DFT results

PBEsol predicts that Sc₂Ga₂BN₅ [Imm2, #44] (lattice fixed to that of Ga₂Al₂BN₅) has a theoretical band gap of 2.04 eV.
rigid-ion Morse (force field) predicts that dicalcium germanate (Ca₂GeO₄) [Ama2, #40] has a volume of 13.6 Å³ per atom. Experimentally, Ca2GeO4 (Pnma) has a volume of 14.46 Å³/atom (295 K, diffraction).
SOGGA gives RhSc₅ [C2/m, #12] an energy of formation of -0.29 eV per atom.
HSE06 gives TaVP₂ [P3̄m1, #164] (lattice fixed to that of VWP₂) a lowest optical phonon at the zone centre (negative if imaginary) of 222.0 cm⁻¹.
r²SCAN gives AlGa₂ScN₄ [R3̄m, #166] a volume of 9.6 Å³ per atom.
BEEF-vdW gives Ni₆VTiSc₄ [C2/m, #12] (at 15 GPa) a density of states within about 0.4 eV of the Fermi level of 0.982 states/eV per atom.
rVV10 gives Ga₂In₂P₃Sb [Cmm2, #35] (remark: doubtful: it includes the strain energy of another functional's geometry) an energy of formation of -0.18 eV per atom.
r²SCAN predicts that Hg2STe [Pmn21] (at 1.5 GPa) has a lattice constant a of 4.373 Å, a lattice constant b of 8.753 Å, a lattice constant c of 6.165 Å, a density of 7.893 g/cm³, a mean distance to the nearest neighbour of 2.608 Å and a mean distance from the Hg site to its 4 nearest neighbours of 2.685 Å.
TM gives Sc3Pd2Mg3Si [P-62m] a volume of 18.9 Å³ per atom.
PBEsol gives In2TeSSe [Cc] (remark: without LO-TO splitting) a top optical phonon of 313 cm⁻¹.
evGW0@r2SCAN gives Sn₂LiBr₅ [P1, #1] a theoretical smallest direct gap of 3.206 eV.
DD-RSH-CAM+SOC gives Tl₂CdSiSe₄ [I4̄2m, #121] a theoretical smallest direct gap of 1.349 eV.
SevenNet-l3i5 (machine-learned potential) gives GaIn₂Na₃O₆ [C2/m, #12] a lowest optical phonon at the zone centre (negative if imaginary) of 73.25 cm⁻¹.
PET-OMAD-S (machine-learned potential) gives 2H-elemental silicon (-3% (101̄0) biaxial strain) a volume of 19.2 Å³ per atom. Experiment gives unstrained Si (Fd-3m) a volume of 20.02 Å³/atom (300 K, diffraction).
PBEsol predicts that Cu2CdSiS2Te2 [Fmm2] has a bulk modulus of 66 GPa.
PBEsol gives wurtzite zinc telluride [P6₃mc, #186] (-0.75% (101̄0) biaxial strain) a theoretical smallest direct gap of 1.302 eV. Measurements on ZnTe (P63mc) find a band gap of 2.3 eV (nanostructure, micro-photoluminescence of single nanowires at room temperature).
PET-OMAD-S (machine-learned potential) predicts that Pb2Si3Ge3 [Cm] has a bulk modulus of 55 GPa.
PBEsol gives GaIn₂P₂Sb [I4̄m2, #119] (at 1 GPa) a lowest optical phonon at the zone centre (negative if imaginary) of 36.75 cm⁻¹, a mean lattice thermal conductivity at 300 K of 9.480 W/(m K), a lattice thermal conductivity across the c axis at 300 K of 11.36 W/(m K) and a mean lattice thermal conductivity at 300 K with a single isotope of each element of 9.566 W/(m K).
PBEsol+SOC predicts that NaIF₆ [R3̄, #148] (remark: without LO-TO splitting) has a top optical phonon of 572 cm⁻¹.
WC gives BaSrTe2 [P4/mmm] (+2% uniaxial strain along [001], other dimensions held) an energy relative to the unstrained cell of 4.144 meV/atom and a uniaxial stress, positive in tension of 1.551 GPa.
PBEsol gives Sn₂GeSi₅ [P4̄2m, #111] ([110] axis strained uniaxially by +3%) a volume of 24.0 Å³ per atom.
r²SCAN predicts that Ni₂BaGe₂O₇ [I4/mmm, #139] (remark: not the ground state) has an energy of formation of -1.75 eV per atom.
PBEsol predicts that PtSi₂ [Cmce, #64] (lattice fixed to that of NiSi₂) has a resistivity at 300 K of 22.1 μΩ cm.
MACE-MPA-0+D3(BJ) (machine-learned potential) gives HfZr2S2Se4 [P3m1] (at 1.5 GPa) a lowest optical phonon at the zone centre (negative if imaginary) of 20.84 cm⁻¹.
r²SCAN gives Cd4S3Te [Cm] (-1.5% uniaxial strain along [100], other dimensions held) (remark: without LO-TO splitting) a top optical phonon of 285 cm⁻¹.
optB88-vdW predicts that MgBa₃O [Pm3̄m, #221] (+2% (001) biaxial strain, out-of-plane dimension fixed) has a density of states within about 0.2 eV of the Fermi level of 0.993 states/eV per atom, an energy relative to the unstrained cell of 4.441 meV/atom and a mean in-plane stress, positive in tension of 1.107 GPa.
rVV10 predicts that PbSn₂GeSe₂Te₂ [Pm, #6] has a hole mass (harmonic mean over directions) of 0.327 m_e, a shear modulus (Hill average) of 12.59 GPa, a Young's modulus (Hill average) of 32.49 GPa, a highest zone-centre vibration of the computed cell of 172.7 cm⁻¹ and a Poisson's ratio (Hill average) of 0.290.
PBEsol gives Ga₂S₂Te [Cc, #9] ([100] axis strained uniaxially by +1.5%) a lowest optical phonon at the zone centre (negative if imaginary) of 50.28 cm⁻¹.
MACE-MPA-0 (machine-learned potential) predicts that Ba3Ta2O8 [R-3m] has a volume of 18.4 Å³ per atom.
WC predicts that Cs2K3NaH4F2 [C2] (remark: doubtful: it includes the strain energy of another functional's geometry) has an energy of formation of -0.99 eV per atom.
optB88-vdW predicts that ZnCuZrHf [P4mm, #99] (lattice fixed to that of HfZrPdZn) has a density of states within about 0.2 eV of the Fermi level of 1.171 states/eV per atom and a mean Fermi velocity of 2.041 10⁵ m/s.
PBEsol gives SiC₂N₄ [Pn3̄m, #224] (at 1 GPa) a volume of 21.0 Å³ per atom.